Ba6Ni5O15 (R32): calculated and measured properties

Lattice constant a. Calculations give 9.93 Å with r2SCAN. In the lab it is 9.889 Å.

Lattice constant c. Calculations give 12.74 Å with r2SCAN. Experiment gives 12.867 Å (single crystal, single-crystal X-ray diffraction).